First-principles data

ZrTi2GeO8 (Pmmm) by PBEsol → volume 10.8 Å³/atom
MgGa2SiN4 (I-42m), at a pressure of 9 GPa by r2SCAN+D3(BJ) → volume 10.4 Å³/atom
MgCu2SiS2TeSe (P1) by PET-OMAD-S (machine-learned potential) → volume 21.0 Å³/atom
ZnGa2SiAs4 (I-42m), under biaxial strain of +1% in the (100) plane by PET-OMAD-S (machine-learned potential) → volume 22.3 Å³/atom
PbCdS2 (R-3m) by PET-OMat-S (machine-learned potential) → volume 23.8 Å³/atom
NiAs-type IrSn (P63/mmc), at a pressure of 3 GPa by PBEsol → volume 18.9 Å³/atom; vs experimental value: IrSn (P63/mmc) at ambient pressure: volume = 19.05 Å³/atom (diffraction)
Ba6HfO8 (Fm-3m), at a pressure of 1 GPa by PBEsol → volume 20.0 Å³/atom
Ga4PN2Sb (R3m) by HSE06 → volume 17.3 Å³/atom
NaAlSe2 (C2/c), under biaxial strain of -0.8% in the (001) plane by HISS → volume 24.8 Å³/atom
Ba2TaS2Se2 (I4/mmm) by PBEsol → volume 26.2 Å³/atom
MgMoPt6 (P4/mmm) by optB86b-vdW → volume 15.3 Å³/atom
SiS2 (P3221), at 1.5 GPa by HSE06 → volume 20.9 Å³/atom; vs experimental value: SiS2 (I-42d) at ambient pressure: volume = 21.34 Å³/atom (diffraction)
NaLiTiF6 (P312) by r2SCAN+D3(BJ)-ATM → volume 11.2 Å³/atom
In2AlP2As (P3m1), under biaxial strain of -1.5% in the (0001) plane by GFN1-xTB (tight binding) → volume 24.1 Å³/atom
ScZrSnN (P63mc) by MACE-MPA-0 (machine-learned potential) → volume 17.2 Å³/atom
Cd2Zn3SSe4 (R3m) by PET-OMat-S (machine-learned potential) → volume 25.3 Å³/atom
NaLiSn2Br6 (R3) by r2SCAN → volume 32.5 Å³/atom
Cu3Au-type Pt3In by r2SCAN → volume 16.2 Å³/atom; vs experimental value: volume = 15.86 Å³/atom (diffraction)
In4Ga2P3As3 (P3m1) by r2SCAN → volume 25.2 Å³/atom
ordered MgSe0.4Te0.6 (I-4m2) by HISS → volume 30.4 Å³/atom
chalcopyrite copper gallium telluride (I-42d), ε_[110] = -3%, uniaxial by PBEsol → volume 26.4 Å³/atom
CdInAsS (R3m), +0.75% uniaxial strain along [0001] by r2SCAN-L → volume 27.4 Å³/atom
zinc-blende HgSe (F-43m), -1.5% uniaxial strain along [111] by r2SCAN+rVV10 → volume 29.1 Å³/atom; vs experimental value: unstrained HgSe (F-43m): volume = 28.07 Å³/atom (diffraction)
YRh2Zn3 (P6/mmm) by SevenNet-l3i5 (machine-learned potential) → volume 17.2 Å³/atom
Zr2SiAsTe2 (P-4m2) by BEEF-vdW → volume 24.2 Å³/atom
InB4P2Sb3 (R3m), at a pressure of 4 GPa by r2SCAN → volume 17.5 Å³/atom
Na2LiAc3Sb3H3 (R32) by r2SCAN → volume 22.9 Å³/atom
ZnCd2Al3Bi3Se3 (Cm) by r2SCAN+D3(BJ)-ATM → volume 29.0 Å³/atom
VMoIrCu (Pmmm) by HSE06 → volume 13.4 Å³/atom
InGaAlN3 (P3m1), -1% uniaxial strain along [0001] by PET-OMAD-S (machine-learned potential) → volume 12.3 Å³/atom
Nb2AuC (R3m) by optPBE-vdW → volume 15.2 Å³/atom
Rb2Au2HfS4 (C222) by r2SCAN → volume 26.8 Å³/atom